According to optPBE-vdW, Sr8InN4 [R-3m] (remark: doubtful: it includes the strain energy of another functional's geometry) has a formation energy of -0.6 eV per atom.

According to r²SCAN, BiHgBaNa [F$\bar{4}$3m, #216] has a formation energy of -0.7 eV per atom.

At the HSE06@PBE level, ordered Mg$_{0.25}$Zn$_{0.75}$S [P3m1, #156] shows a calculated smallest direct gap of 3.518 eV. In experiments on Mg0.25Zn0.75S (alloy, P63mc), the band gap is 3.95 eV (film, 300 K, optical transmission).

At the MN12-L level, AuAlB$_4$ [P6/mmm, #191] shows a density of states within about 0.2 eV of the Fermi level of 0.136 states/eV per atom.